Simulation summary

compound & symmetry & case & lab value & theory & remark & result \\
\hline
lanthanum yttrium tantalum oxide LaYTa$_{2}$O$_{8}$ & #3 & 1:1 superlattice & - & SevenNet-0 (machine-learned potential) & - & formation energy -3.29 eV/atom \\
Sc2AlGaN4 & Pm & 1 + 1 superlattice & - & r2SCAN & - & volume 12.5 Å³/atom \\
BLiSe$_{2}$ & #122 & - & - & PBEsol & - & median energy of the optical transitions 5.755 eV \\
barium strontium gold silicide BaSrAu$_{2}$Si$_{2}$ & #187 & 2:2 superlattice & - & HSE06 & - & calculated band gap 0.00 eV \\
Nb-Ti-Mo-Co compound NbTiMoCo & #99 & - & - & r2SCAN & - & formation energy -0.11 eV/atom \\
V-Pt-Ga compound VPt$_{2}$Ga & #194 & - & - & r2SCAN & doubtful & volume 15.7 Å³/atom \\
BiNPb$_{3}$ & #194 & - & - & PBEsol & - & formation energy 0.21 eV/atom \\
Mn-Pd-Ni compound MnPd$_{4}$Ni$_{3}$ & #139 & - & - & vdW-DF2 & - & density of states within about 0.4 eV of the Fermi level 1.336 states/eV per atom; spin polarisation near the Fermi level -22.10 %; largest spin moment on one atom 3.567 μB \\
IrSiP & Pmn21 & - & - & PBEsol & - & bulk modulus 206 GPa \\
Y-Ni-Cu-Cd compound YNiCuCd & #160 & - & - & PBEsol & - & volume 17.5 Å³/atom \\
Zr-Pt-Ni compound Zr$_{3}$Pt$_{2}$Ni & #11 & - & - & SevenNet-l3i5 (machine-learned potential) & - & volume 18.6 Å³/atom \\
strontium calcium vanadium oxide SrCaVO$_{3}$ & #13 & 2:2 superlattice & - & HSE12s & not the ground state & calculated band gap 2.52 eV \\
Ba2Au2GaSn & Pmc21 & 1 + 1 superlattice & - & mBEEF & doubtful: it includes the strain energy of another functional's geometry & formation energy -0.75 eV/atom \\
MoPt2Co & Cmcm & - & - & r2SCAN & doubtful: it includes the strain energy of another functional's geometry & formation energy -0.17 eV/atom \\
W-Co-Pt compound WCo$_{4}$Pt & #216 & - & - & PET-OMat-S (machine-learned potential) & - & shear modulus (Hill average) 92.51 GPa; Young's modulus (Hill average) 236.2 GPa; elastic constant C11 298.2 GPa; elastic constant C12 115.6 GPa; elastic constant C44 93.31 GPa; highest zone-centre vibration of the computed cell 384.1 cm⁻¹ \\
calcium magnesium antimonide CaMg$_{2}$Sb$_{2}$ & #139 & - & CaMg2Sb2 (P-3m1): volume 28.51 Å³/atom (diffraction) & HSE06 & - & volume 28.0 Å³/atom \\
Hf2IrPdSi2 & P21/c & 2 + 2 superlattice & - & r2SCAN & - & formation energy -1.06 eV/atom \\
Au$_{2}$Ce$_{2}$GeSi & #156 & 1:1 superlattice & - & MACE-MPA-0 (machine-learned potential) & - & formation energy -0.73 eV/atom \\
CaClSTl & - & sheet, bilayer, 180° twist, Tl on top of S & - & rev-vdW-DF2 & doubtful & electron affinity 6.31 eV \\
PbSe2 & Pnnm & - & - & G0W0+BSE & - & median energy of the optical transitions 3.183 eV \\
hexagonal close-packed niobium metal & - & - & - & PBEsol & - & density of states within about 0.4 eV of the Fermi level 1.320 states/eV per atom \\
Mo-Cd compound Mo$_{3}$Cd & #223 & - & - & HSE06 & - & volume 16.0 Å³/atom \\
yttrium hafnium carbide YHf$_{2}$C$_{3}$ & #164 & - & - & r2SCAN & - & volume 13.6 Å³/atom \\
lanthanum nickel copper arsenide La$_{2}$NiCuAs$_{2}$ & #187 & - & - & r2SCAN & - & bulk modulus 96 GPa \\
Ta-Nb-Fe compound TaNbFe & #69 & - & - & r2SCAN & - & lattice constant a 5.159 Å; lattice constant b 8.444 Å; lattice constant c 8.544 Å; density 11.77 g/cm³; mean distance to the nearest neighbour 2.584 Å; mean distance from Fe to its 10 nearest neighbours 2.586 Å \\
AsCu$_{3}$PY & #156 & 1:1 superlattice & - & r2SCAN & - & density of states within about 0.4 eV of the Fermi level 0.085 states/eV per atom \\
Cr-Fe-Ir compound CrFeIr$_{6}$ & #51 & 2:2 superlattice & - & SevenNet-0 (machine-learned potential) & not the ground state & volume 13.9 Å³/atom \\
CdBr$_{2}$ (cadmium(II) bromide) & - & sheet, bilayer, 180° twist, Br on top of Br & - & HSE06@PBE & - & calculated band gap 4.24 eV \\
Nb-Ru compound NbRu & #123 & - & - & WC & - & formation energy -0.18 eV/atom \\
TiRu3Al2 & Cmmm & - & - & r2SCAN & - & formation energy -0.80 eV/atom \\
ruthenium tungsten oxide RuWO$_{4}$ & #65 & 1:1 superlattice & - & SCAN+rVV10 & - & volume 10.8 Å³/atom \\
plutonium rhodium boride PuRh$_{3}$B$_{2}$ & #191 & - & - & HSE06 & - & density of states within about 0.4 eV of the Fermi level 0.334 states/eV per atom; spin polarisation near the Fermi level 37.71 %; largest spin moment on one atom 5.078 μB \\